HfSnO4 (hafnium tin oxide) [Cmmm, orthorhombic], under 9 GPa / PBEsol (remark: without LO-TO splitting) / highest optical phonon frequency at Γ 811 cm⁻¹
W5Ag [Cmmm], -2% biaxial strain in the (001) plane / r2SCAN (remark: without LO-TO splitting) / highest optical phonon frequency at Γ 207 cm⁻¹
BaGa intermetallic [R-3m, rhombohedral] / r2SCAN (remark: without LO-TO splitting) / highest optical phonon frequency at Γ 208 cm⁻¹
SrV2PdSe8 (strontium vanadium palladium selenide) [P-3, trigonal] / PBEsol (remark: without LO-TO splitting) / highest optical phonon frequency at Γ 388 cm⁻¹
VSi2 (vanadium silicide) [Fddd, orthorhombic], lattice fixed to that of TiSi2 / MACE-MPA-0 (machine-learned potential) (remark: without LO-TO splitting) / highest optical phonon frequency at Γ 310 cm⁻¹
FeAu3 [Pmmn], on the lattice of TaAu3 / r2SCAN (remark: without LO-TO splitting) / highest optical phonon frequency at Γ 161 cm⁻¹
MgGeN2 [P6_3/mmc, hexagonal], lattice fixed to that of FeGeN2 / PET-OMat-S (machine-learned potential) (remark: without LO-TO splitting) / highest optical phonon frequency at Γ 960 cm⁻¹
Sr2AlNbO6 (strontium aluminum niobium oxide) [Fm-3m, cubic] / r2SCAN (remark: without LO-TO splitting) / highest optical phonon frequency at Γ 849 cm⁻¹
TiAgCu4 intermetallic [F-43m, cubic] / HSE06 (remark: without LO-TO splitting) / highest optical phonon frequency at Γ 341 cm⁻¹
IrCu intermetallic [P4/nmm, tetragonal] / r2SCAN (remark: without LO-TO splitting) / highest optical phonon frequency at Γ 238 cm⁻¹
V5Pd [P4/mmm] / r2SCAN (remark: without LO-TO splitting) / highest optical phonon frequency at Γ 301 cm⁻¹
Ca6SnO8 (calcium tin oxide) [Fm-3m, cubic] / PET-OMat-S+D3(BJ) (machine-learned potential) (remark: without LO-TO splitting) / highest optical phonon frequency at Γ 518 cm⁻¹
RhPdCuAl [F-43m] / PET-MAD-S 1.6 (machine-learned potential) (remark: without LO-TO splitting) / highest optical phonon frequency at Γ 281 cm⁻¹
Cd2Hg2ZnS5 (cadmium mercury zinc sulfide) [R3m, rhombohedral], under biaxial strain of +1.5% in the (0001) plane, other dimensions fixed / PET-OMAD-S (machine-learned potential) (remark: without LO-TO splitting) / highest optical phonon frequency at Γ 308 cm⁻¹
Cs3TeO4F [P-43m, cubic] / r2SCAN+D4 (remark: without LO-TO splitting) / highest optical phonon frequency at Γ 795 cm⁻¹
InGaAsP [P-4m2, tetragonal], under uniaxial strain of +1.5% in the [001] direction / GFN1-xTB (tight binding) (remark: without LO-TO splitting) / highest optical phonon frequency at Γ 348 cm⁻¹
Sr2CuAl intermetallic [R3m, rhombohedral] / MACE-MPA-0 (machine-learned potential) (remark: without LO-TO splitting) / highest optical phonon frequency at Γ 228 cm⁻¹
ZrNbAl4 intermetallic [F-43m, cubic], under biaxial strain of +1% in the (001) plane, other dimensions fixed / r2SCAN (remark: without LO-TO splitting) / highest optical phonon frequency at Γ 509 cm⁻¹
In2Al2N3As [Pm, monoclinic], biaxial ε∥ = -2%, (001) plane / PET-MAD-S 1.6 (machine-learned potential) (remark: without LO-TO splitting) / highest optical phonon frequency at Γ 675 cm⁻¹
In5AsSb4 [R3m, rhombohedral], lattice fixed to that of Ga5AsSb4 / PET-OMAD-S (machine-learned potential) (remark: without LO-TO splitting) / highest optical phonon frequency at Γ 260 cm⁻¹
CuAl2Se3I [Cm, monoclinic] / SevenNet-0 (machine-learned potential) (remark: without LO-TO splitting) / highest optical phonon frequency at Γ 361 cm⁻¹
SnS2 (tin sulfide) [Fd-3m, cubic], applied [001]–[110] shear of +1.8% / r2SCAN (remark: without LO-TO splitting) / highest optical phonon frequency at Γ 323 cm⁻¹; vs experiment: unstrained SnS2 (P-3m1): highest zone-centre phonon = 339 cm⁻¹ (single crystal, room-temperature far-infrared reflectivity)
PtFe2 intermetallic [Fm-3m, cubic] / LDA (remark: without LO-TO splitting) / highest optical phonon frequency at Γ 216 cm⁻¹
K2ThCu2S4 (potassium thorium copper sulfide) [C2/m, monoclinic], biaxial ε∥ = +1%, (100) plane / PBEsol (remark: without LO-TO splitting) / highest optical phonon frequency at Γ 309 cm⁻¹
Ca3CdO4 (calcium cadmium oxide) [Pmmm, orthorhombic] / PBEsol (remark: without LO-TO splitting) / highest optical phonon frequency at Γ 454 cm⁻¹
InGa3AsSb3 [P3m1, trigonal], lattice fixed to that of InGa3PSb3 / r2SCAN (remark: without LO-TO splitting) / highest optical phonon frequency at Γ 252 cm⁻¹
SnSi3 (tin silicide) [Imm2, orthorhombic], [001] axis strained by +1.6%, remaining dimensions unchanged / PBEsol (remark: without LO-TO splitting) / highest optical phonon frequency at Γ 454 cm⁻¹
LuAlO3 [P21/m] / PET-OMAD-S (machine-learned potential) (remark: without LO-TO splitting) / highest optical phonon frequency at Γ 752 cm⁻¹
ZrFe4Pd intermetallic [F-43m, cubic] / EAM (force field) (remark: without LO-TO splitting) / highest optical phonon frequency at Γ 433 cm⁻¹
LuBiO3 (lutetium bismuth oxide) [R-3, rhombohedral], under 2 GPa / r2SCAN (remark: without LO-TO splitting) / highest optical phonon frequency at Γ 578 cm⁻¹
Sr2Sb2O2S3 [C2/m, monoclinic] / PBEsol (remark: without LO-TO splitting) / highest optical phonon frequency at Γ 622 cm⁻¹
MgGe2HgTe4 [P2/m, monoclinic] / PBEsol (remark: without LO-TO splitting) / highest optical phonon frequency at Γ 204 cm⁻¹